When Li₂YBiS₄ (space group #12) is calculated with HSE06@PBE, the calculated Eg is 2.63 eV.
We ran EAM (force field) on tetragonal Ta (space group #136) ((001)-plane biaxial strain: +0.5%) and found that its E_strain is 0.958 meV/atom and its mean in-plane stress σ∥ (positive = tensile) is 1.660 GPa.
When Cd₇Pb (space group #123) is calculated with r2SCAN meta-GGA, the atomic volume is 23.2 Å^3/atom.
We ran PET-OMat-S (machine-learned potential) on CoTaN₂ (space group #187) and found that its formation energy is -0.35 eV atom⁻¹.
When Sn₂TaGeO₈ (space group #25) is calculated with GGA-PBEsol (remark: doubtful: the average over energy may be far from the value at the Fermi level itself, and can even change the other way), the N(E) within ~0.4 eV of EF is 0.167 states/eV per atom.
When a freestanding sheet of GeSSe (biaxially strained in plane by -0.8%) is calculated with HSE06 hybrid DFT (remark: doubtful: the step to a band edge, which was taken from another method's bands, may not hold here), the calculated Eg is 0.61 eV.
When SrAlSiH (space group #156) is calculated with r2SCAN meta-GGA, the calculated lowest direct bandgap is 1.495 eV.
When InYAlN₃ (space group #8) is calculated with PET-OMAD-S (machine-learned potential), the VRH shear modulus G is 47.88 GPa, the modulus of elasticity (Hill average) is 128.3 GPa, the νH is 0.340, the polycrystalline longitudinal sound velocity is 6.083 km s⁻¹, the polycrystalline transverse sound velocity is 2.999 km s⁻¹ and the Debye characteristic temperature from elastic data is 414.2 K.
We ran PET-OMat-S (machine-learned potential) on TiHf2CN2 (space group P-3m1) and found that its VRH shear modulus G is 163.7 GPa, its modulus of elasticity (Hill average) is 401.8 GPa, its stiffness matrix element C11 is 458.6 GPa, its stiffness matrix element C12 is 137.1 GPa, its stiffness matrix element C13 is 142.2 GPa and its stiffness matrix element C33 is 449.0 GPa.
Experiment gives In2O3 (R-3c) a volume of 12.61 Å³/atom (diffraction). When In₂O₃ (space group #12) is calculated with GGA-PBE, the atomic volume is 14.4 Å^3/atom.
We ran GGA-PBEsol on Pb₂ZrSnSe₆ (space group #8) and found that its formation energy is -0.55 eV atom⁻¹.
We ran r2SCAN meta-GGA on HfZrTi2Mo2N6 (space group Pm) (+2% biaxial strain in the (001) plane) and found that its atomic volume is 10.8 Å^3/atom.
We ran PET-OMat-S (machine-learned potential) on Nb₂CoFeS₂ (space group #6) and found that its VRH shear modulus G is 34.79 GPa and its modulus of elasticity (Hill average) is 96.18 GPa.
In experiments on CdO (rocksalt, Fm-3m), the highest zone-centre phonon is 262 cm⁻¹ (infrared measurements). When wurtzite CdO is calculated with GGA-PBE (remark: without LO-TO splitting), the highest phonon wavenumber at q = 0 (without LO–TO splitting) is 432 cm-1.
We ran MACE-MPA-0 (machine-learned potential) on ordered Sn₀.₅Ge₀.₂₅Si₀.₂₅O₂ (space group #65) (uniaxially strained by -1.2% along [001]) and found that its E_strain is 1.498 meV/atom and its stress along the uniaxial loading direction (positive for tension) is -3.761 GPa.
Measurements on Sb (R-3m) find a volume of 30.21 Å³/atom (299 K, diffraction). We ran GGA-PBEsol on gray antimony (Sb) and found that its atomic volume is 29.6 Å^3/atom.
We ran rSCAN on FeSb (space group #194) (remark: doubtful) and found that its N(E) within ~0.4 eV of EF is 1.181 states/eV per atom.
When CuH₄CoO₄ (space group #2) (uniaxially strained by +0.8% along [100]) is calculated with rVV10 (remark: doubtful: the gap is so narrow that the bands may be crossed or inverted), the calculated Eg is 0.14 eV.
As measured, unstrained SiC (R3m) has a volume of 10.33 Å³/atom (diffraction). When 4H-SiC (uniaxially strained by +1% along [112̄0]) is calculated with Tersoff (force field), the atomic volume is 10.4 Å^3/atom.
When MgMnTe2 (space group P-3m1) is calculated with SCAN (remark: not the ground state), the maximum local spin moment is 4.410 μB.
We ran r2SCAN+rVV10 on TaNbCN (space group #156) ((0001)-plane biaxial strain: +1.2%) and found that its N(E) within ~0.2 eV of EF is 0.577 states/eV per atom.
We ran MACE-MPA-0 (machine-learned potential) on Nb₂RuCo (space group #123) (remark: not the ground state) and found that its atomic volume is 15.4 Å^3/atom.
We ran DFT-LDA on GaSc5N6 (space group Amm2) and found that its calculated Eg is 0.66 eV.
We ran WC on ScCu2GaO4 (space group C2/m) (remark: doubtful) and found that its hole effective mass (harmonic mean over directions) is 4.081 m₀.